Simulation summary

Formula  Symmetry  System  Functional  Remark  Result  experiment
V$_{2}$WB$_{6}$  P6/mmm  -  PBEsol  -  density of states within about 0.4 eV of the Fermi energy 0.441 states/eV per atom  -
InGaTe$_{2}$  -  substitutional lead impurity at the indium site in a sheet, 1 out of 9  LDA  doubtful  total magnetic moment per cell 0.001 μ_B; highest spin moment of any atom 0.000 μ_B  -
(100) KNaLaNbO$_{5}$ surface  P4/nmm  slab thickness = 11.5 Å  r²SCAN  -  calculated direct gap E$_{g}$,dir 3.516 eV  -
zircon-type hafnium silicate  -  substitutional potassium impurity at the hafnium site, 1 out of 8  PBEsol  -  total magnetic moment per cell 2.983 μ_B; highest spin moment of any atom 0.152 μ_B  -
Cr$_{2}$Rh$_{3}$  I4/mmm  neutral interstitial oxygen atom, periodic cell with 25 atoms  optB86b-vdW  -  density of states within about 0.4 eV of the Fermi energy 0.989 states/eV per atom  -
Pd$_{9}$Au$_{2}$Zn  P4/mmm  substitutional lithium impurity at the palladium site (site 1 of 4), 1 out of 18  r²SCAN  -  lattice constant a 3.947 Å; c lattice constant 11.60 Å; mean dopant-site bond length (CN = 12) 2.686 Å; volume change per atom -0.924 %  -
Fe4Pd5  I4/mmm  -  r²SCAN  -  magnetic moment 1.61 μB per atom  -
MnFe$_{2}$Co$_{2}$  P$\bar{1}$  -  PBEsol  -  calculated band gap 0.00 eV  -
LaAu$_{10}$Ag$_{2}$  P$\bar{1}$  neutral native lanthanum interstitial, supercell size: 26 atoms, reference: pure elements  PBEsol  -  defect formation energy 1.60 eV  -
Cs2TlAs  P21/m  (010) surface, 9.9 Å film  r²SCAN  -  electron affinity 1.67 eV  -
Mg$_{5}$NiRh$_{5}$P  P1  distant dopant pair  mBEEF  -  density of states within about 0.4 eV of the Fermi energy 0.294 states/eV per atom  -
Sc4HfAl2  R-3m  (10-11) surface, 8.2 Å film  SOGGA  -  density of states within about 0.2 eV of the Fermi energy 1.598 states/eV per atom  -
TaNbSe8  P422  (100) surface, 5.9 Å film  r²SCAN  -  density of states within about 0.2 eV of the Fermi energy 0.270 states/eV per atom  -
(11$\bar{2}$0) LaPtPdIn surface  P$\bar{6}$m2  slab thickness = 11.5 Å  SCAN+rVV10  -  electron work function 3.65 eV  -
Ba2AuSi  R3m  neutral Au vacancy, 28-atom cell, from the pure elements  PBEsol  -  defect formation energy 1.88 eV  -
Sc10SnSiSe8  P4/m  -  HSE12  -  density of states within about 0.4 eV of the Fermi energy 0.325 states/eV per atom  -
(010) BeHgZnTe$_{3}$ surface  Imm2  slab thickness = 8.5 Å  PBEsol  -  electron affinity 3.66 eV  -
Nb2Fe3Si  P63/mmc  Mo substituting for Fe, 1 in 18  PBEsol+DMFT  -  largest long-lived d-shell local moment in the paramagnetic state 0.944 μ_B; max. instantaneous d moment 1.957 μ_B  -
In$_{3}$Al$_{2}$N$_{3}$As$_{2}$  Cm  neutral aluminum vacancy (3-fold site), periodic cell with 30 atoms  r²SCAN  -  density of states within about 0.4 eV of the Fermi energy 0.278 states/eV per atom  -
(001) SrTlO$_{2}$Br surface  P2$_{1}$/m  slab thickness = 16.4 Å  HSE06  -  calculated direct gap E$_{g}$,dir 3.307 eV  -
Sc$_{4}$AlInSi$_{4}$  P4/m  -  SevenNet-l3i5 (machine-learned potential)  -  incompressibility 89 GPa  -
B19 TiPd  -  substitutional cobalt impurity at the palladium site, 25% Co substitution  M11-L  -  density of states within about 0.4 eV of the Fermi energy 1.186 states/eV per atom  -
TaNbCo$_{6}$  P4/mmm  -  MACE-MPA-0 (machine-learned potential)  -  volume 12.2 Å^3/atom  -
Sc$_{2}$Co$_{2}$Si  P$\bar{1}$  neutral silicon vacancy, periodic cell with 30 atoms  r²SCAN  doubtful: the average over energy may be far from the value at the Fermi level itself, and can even change the other way  density of states within about 0.4 eV of the Fermi energy 0.856 states/eV per atom  -
Be$_{4}$Si$_{4}$SbNAs$_{6}$  P1  -  GW (G0W0 from r2SCAN)  -  calculated band gap 0.66 eV  -
potassium tetrafluoronickelate(II)  I4/mmm  (001) surface, slab thickness = 13.0 Å  PBEsol  not the ground state  γ$_{surf}$ 0.19 J m⁻²  -
Ta$_{3}$MoS$_{7}$Se  R3m  neutral sulfur vacancy (site 4 of 7), periodic cell with 36 atoms  HSE06+D3(BJ)  -  density of states within about 0.4 eV of the Fermi energy 0.358 states/eV per atom  -
(001) Nb$_{2}$W$_{8}$Mo surface  C2/m  slab thickness = 13.7 Å  rev-vdW-DF2  -  electron work function 4.12 eV  -
Ti$_{2}$Rh$_{9}$Zn  P4/mmm  neutral titanium-on-zinc antisite, supercell size: 48 atoms, reference: pure elements  optPBE-vdW  doubtful: it includes the strain energy of another functional's geometry  defect formation energy -2.05 eV  -
lanthanum diselenide  C2/m  substitutional arsenic impurity at the selenium site (4-fold site), 1 out of 20  HSE06  doubtful  calculated maximum bandgap in the neighbourhood of the Fermi energy 0.786 eV  LaSe2 (P21/c): band gap 1.06 eV (film, optical transmission)
(010) In$_{5}$P$_{2}$As$_{2}$Sb surface  Cm  slab thickness = 4.3 Å  r2SCAN+SOC  doubtful: it includes the strain energy of another functional's geometry  γ$_{surf}$ 0.47 J m⁻²  -
Hf2ZrSn2Se10  P-3m1  neutral Se-on-Sn antisite, 45-atom cell  DD-RSH-CAM  -  calculated maximum bandgap in the neighbourhood of the Fermi energy 1.194 eV; calculated HOMO-LUMO gap 1.194 eV  -